Simulation summary

BEEF-vdW predicts that CoMnTi6 (Fmmm, #69) has a near-Fermi-level density of states (DOS, window half-width ≈ 0.4 eV) of 1.313 states/eV per atom. AM05 gives CdNiPdSc (F-43m, #216) a near-Fermi-level density of states (DOS, window half-width ≈ 0.4 eV) of 0.630 states/eV per atom. DFT-LDA predicts that IrMo3PtRu (Amm2, #38) has a near-Fermi-level density of states (DOS, window half-width ≈ 0.4 eV) of 0.798 states/eV per atom. DFT (PBEsol) gives Au2BaSnSr (C2, #5) (Imm2 order with 100% unlike pairs) a near-Fermi-level density of states (DOS, window half-width ≈ 0.4 eV) of 0.408 states/eV per atom. AM05 gives AgNi8CuSn2 (P3m1) a near-Fermi-level density of states (DOS, window half-width ≈ 0.4 eV) of 1.153 states/eV per atom. MS0 gives ZnV2O4 (I41/amd) a near-Fermi-level density of states (DOS, window half-width ≈ 0.4 eV) of 0.405 states/eV per atom and a largest local magnetic moment (spin contribution) of 1.751 Bohr magnetons. When it is measured, the ordered moment is 0.65 μB (for V, 1.8 K, neutron powder diffraction). DFT (PBEsol) predicts that Co2PtPd (P4/mmm) (spins ferromagnetic) has a near-Fermi-level density of states (DOS, window half-width ≈ 0.4 eV) of 1.210 states/eV per atom, a spin polarisation near the Fermi level of -64.12 % and a largest local magnetic moment (spin contribution) of 1.883 Bohr magnetons. WC gives CoGaRuZr (P-42m, #111) a near-Fermi-level density of states (DOS, window half-width ≈ 0.4 eV) of 0.376 states/eV per atom and a spin polarisation near the Fermi level of 1.84 %. r²SCAN+D3(BJ) gives ordered Nb0.5Ta0.5S1.75Te0.25 (Pm, #6) a near-Fermi-level density of states (DOS, window half-width ≈ 0.4 eV) of 0.600 states/eV per atom, a Hill-averaged shear modulus G_H of 23.97 GPa, a Hill-averaged Young's modulus of 61.46 GPa and a Poisson's ratio (Voigt–Reuss–Hill average) of 0.282. SOGGA gives Co7Fe2Pt3 (C2/m, #12) a near-Fermi-level density of states (DOS, window half-width ≈ 0.4 eV) of 1.073 states/eV per atom, a spin polarisation near the Fermi level of -57.53 % and a largest local magnetic moment (spin contribution) of 2.829 Bohr magnetons. DFT-LDA predicts that Ca3Ge5P6Sn (Cm, #8) has a near-Fermi-level density of states (DOS, window half-width ≈ 0.4 eV) of 0.118 states/eV per atom. MGGAC gives PtSe8SnTi2 (P2/m, #10) a near-Fermi-level density of states (DOS, window half-width ≈ 0.4 eV) of 0.158 states/eV per atom. rev-vdW-DF2 gives PtSn2Te8Ti (Cm, #8) a near-Fermi-level density of states (DOS, window half-width ≈ 0.4 eV) of 0.506 states/eV per atom. r2SCAN meta-GGA predicts that Fe5GaIn2 (P4/mmm, #123) (at 15 GPa) has a near-Fermi-level density of states (DOS, window half-width ≈ 0.4 eV) of 0.647 states/eV per atom, a spin polarisation near the Fermi level of -48.67 % and a largest local magnetic moment (spin contribution) of 2.872 Bohr magnetons. rev-vdW-DF2 predicts that ZrSn3S7Te (P3m1) (+0.8% uniaxial strain along [1-100]) has a near-Fermi-level density of states (DOS, window half-width ≈ 0.4 eV) of 0.212 states/eV per atom, a ΔE vs. the undeformed cell of 0.392 meV/atom and a σ_uniaxial (tensile > 0) of 0.681 GPa. HSE06 hybrid DFT gives Al3Nb2Ni (P63/mmc, #194) (+2.4% biaxial strain in the (10-10) plane, other dimensions held) a near-Fermi-level density of states (DOS, window half-width ≈ 0.4 eV) of 0.317 states/eV per atom. rMS-RPBEl gives ordered ScAs0.5Sb0.5 (R-3m, #166) a near-Fermi-level density of states (DOS, window half-width ≈ 0.4 eV) of 0.183 states/eV per atom. r2SCAN meta-GGA predicts that Cu2SnTe3 (Cmc21, #36) (+1% biaxial strain in the (001) plane) has a near-Fermi-level density of states (DOS, window half-width ≈ 0.4 eV) of 0.258 states/eV per atom, a ΔE vs. the undeformed cell of 1.705 meV/atom and a ⟨σ_∥⟩ (tension positive) of 1.032 GPa. r2SCAN meta-GGA predicts that Li3MgPt4Zn4 (Cm, #8) has a near-Fermi-level density of states (DOS, window half-width ≈ 0.4 eV) of 0.231 states/eV per atom, a Hill-averaged shear modulus G_H of 44.42 GPa, a Hill-averaged Young's modulus of 118.2 GPa, a Poisson's ratio (Voigt–Reuss–Hill average) of 0.331, a longitudinal sound speed in the polycrystalline material of 4.031 km/s and a transverse acoustic velocity v_T in polycrystalline form of 2.028 km/s. TM gives Ir4CuNi3 (Pmm2) a near-Fermi-level density of states (DOS, window half-width ≈ 0.4 eV) of 1.277 states/eV per atom. r²SCAN+SOC predicts that Ag2Au3CuIn4Sn2 (Pmm2, #25) (remark: doubtful: the k-mesh, or the interpolation on it, may be too coarse) has a near-Fermi-level density of states (DOS, window half-width ≈ 0.4 eV) of 0.396 states/eV per atom. DFT (PBEsol) predicts that ordered Ag2FeSnSe3.5S0.5 (Pm, #6) (at 4 GPa) (remark: doubtful: this method may have relaxed the cell to another structure than the given one) has a near-Fermi-level density of states (DOS, window half-width ≈ 0.4 eV) of 0.391 states/eV per atom and a largest local magnetic moment (spin contribution) of 2.907 Bohr magnetons. r2SCAN meta-GGA gives VMoSi (Pnma) (on the lattice of HfMoSi) a near-Fermi-level density of states (DOS, window half-width ≈ 0.4 eV) of 0.871 states/eV per atom. HSE06 hybrid DFT predicts that VNi3Se4 (P-43m) has a near-Fermi-level density of states (DOS, window half-width ≈ 0.4 eV) of 0.728 states/eV per atom. DFT (PBEsol) predicts that Mn2Pd5Si (Pbam, #55) (remark: not the ground state) has a near-Fermi-level density of states (DOS, window half-width ≈ 0.4 eV) of 0.426 states/eV per atom, a spin polarisation near the Fermi level of -11.98 % and a largest local magnetic moment (spin contribution) of 3.967 Bohr magnetons. DFT-LDA predicts that PbPd2Sn3 (Pn-3m, #224) (remark: doubtful) has a near-Fermi-level density of states (DOS, window half-width ≈ 0.4 eV) of 0.402 states/eV per atom. r²SCAN+SOC predicts that Co2CuFeGe8La4 (Cm, #8) (-3% biaxial strain in the (001) plane) has a near-Fermi-level density of states (DOS, window half-width ≈ 0.4 eV) of 0.488 states/eV per atom. DFT (PBEsol) predicts that VFeCoGa (P4/nmm) has a near-Fermi-level density of states (DOS, window half-width ≈ 0.4 eV) of 0.843 states/eV per atom, a spin polarisation near the Fermi level of 26.48 % and a largest local magnetic moment (spin contribution) of 0.813 Bohr magnetons. DFT (PBEsol) predicts that ordered Ta0.25Nb1.75N (P3m1, #156) has a near-Fermi-level density of states (DOS, window half-width ≈ 0.4 eV) of 0.414 states/eV per atom. HSEsol gives Hf6InPbZn4 (I4/mmm, #139) (+1% biaxial strain in the (001) plane) a near-Fermi-level density of states (DOS, window half-width ≈ 0.4 eV) of 0.544 states/eV per atom. TM gives ordered VReSe2.5Te1.5 (P3m1, #156) a near-Fermi-level density of states (DOS, window half-width ≈ 0.4 eV) of 0.628 states/eV per atom and a spin polarisation near the Fermi level of -4.94 %. DFT (PBEsol) gives C6NbSi3Ti2 (P3m1, #156) a near-Fermi-level density of states (DOS, window half-width ≈ 0.4 eV) of 0.251 states/eV per atom.